Calculated properties

As measured, MnPd3 (I4/mmm) has a volume of 14.83 Å³/atom (diffraction). With MACE-MPA-0 (machine-learned potential), we obtain for Cu3Au-type MnPd3 a cell volume per atom of 15.4 Å3/atom.
With GGA-PBEsol, we obtain for TiGeSiO6 (space group P2) (-1.2% [001] uniaxial strain) a CBM effective mass of 2.91 m_e.
Calculations on Tl2MnCoCl6 (space group P-3m1) with GGA-PBE yield a magnetization M of 0.79 μB per atom.
With DFT-LDA, we obtain for Ta4Co7Cu (space group C2/m) (-0.5% biaxial strain in the (100) plane) a theoretical band-gap energy of 0.00 eV.
Calculations on Cd3S2Se (space group R3) with r²SCAN yield a theoretical band-gap energy of 1.37 eV.
Calculations on YSi2NbO8 (space group I-4m2) with GGA-PBEsol yield a directionally averaged hole effective mass (harmonic mean) of 2.404 m_e.
Calculations on Mg2Zn2SeTe3 (space group Fmm2) (-1.5% [100] uniaxial strain, lateral dimensions fixed) with GLLB-SC yield a theoretical direct band gap of 2.627 eV.
In experiments on Pt0.5Ni0.5 (alloy, Fm-3m), the formation enthalpy is -9.264 kJ/mol (298 K, solid solution, from solid Pt and Ni). With GGA-PBE, we obtain for CuAu-type NiPt (FM spin arrangement) a formation energy per atom of -0.09 eV/atom.
Measurements on unstrained WSe2 (P63/mmc) find a static permittivity of 16 (in the basal plane). Calculations on 2H-WSe2 (+1.6% equibiaxial strain in (0001)) with PBE+D3(BJ) yield a static k value of 13.4.
With SCAN, we obtain for TaNbWC3 (space group P3m1) a theoretical band-gap energy of 0.00 eV.
With PET-MAD-S 1.6 (machine-learned potential), we obtain for PdAuSn6Bi2 (space group P2) (+2.4% equibiaxial strain in (100)) a cell volume per atom of 26.6 Å3/atom.
With SCAN, we obtain for BaCdAsF (space group P4/nmm) a theoretical band-gap energy of 1.23 eV.
With GGA-PBEsol, we obtain for SnCd3Se2Te2 (space group C2/m) a N(E) within ~0.2 eV of E_F of 0.133 states/eV per atom.
Calculations on SnTi2O6 (space group C222) with r²SCAN (remark: doubtful) yield a directionally averaged hole effective mass (harmonic mean) of 2.801 m_e.
Calculations on Ti5RuAlC3 (space group R3m) with MACE-MPA-0 (machine-learned potential) yield a bulk modulus K of 173 GPa.
Calculations on an ultrathin sheet of Mg2SnSe6O with PBEsol+D3(BJ) (remark: doubtful) yield an IP of 6.19 eV.
With GGA-PBE, we obtain for TiMoRu2 (space group P4/mmm) a N(E) within ~0.2 eV of E_F of 0.784 states/eV per atom and a mean carrier speed at the Fermi energy of 4.205 10⁵ m/s.
Experiment gives AgGaS2 (I-42d) a volume of 21.15 Å³/atom (diffraction). Calculations on tetragonal AgGaS2 with BLYP yield a cell volume per atom of 23.6 Å3/atom.
Calculations on RbCoSn3O8 (space group Cm) with PBE+U yield a cell volume per atom of 13.4 Å3/atom.
Calculations on an ultrathin sheet of SbI3 (strained -0.8% along both in-plane axes) with PET-OMat-S (machine-learned potential) (remark: without LO-TO splitting) yield a highest phonon wavenumber at q = 0 (without LO–TO splitting) of 170 1/cm.
With SevenNet-l3i5 (machine-learned potential), we obtain for Mn6RuPdN2 (space group P4/mmm) a cell volume per atom of 11.8 Å3/atom.
Calculations on Fe3Co2Ni (space group P4/mmm) (-3.6% equibiaxial strain in (001)) with PET-OMat-S (machine-learned potential) yield an energy relative to the unstrained structure of 2.996 meV per atom and a ⟨σ_∥⟩ (tension positive) of -0.125 GPa.
Calculations on SiGe (space group R3m) (-3% equibiaxial strain in (11-20)) with Tersoff (force field) yield an energy relative to the unstrained structure of 23.89 meV per atom and a ⟨σ_∥⟩ (tension positive) of -6.258 GPa.
Calculations on MgHfTa2 (space group Pmm2) (under 8 GPa) with DFT-LDA yield a N(E) within ~0.2 eV of E_F of 0.921 states/eV per atom.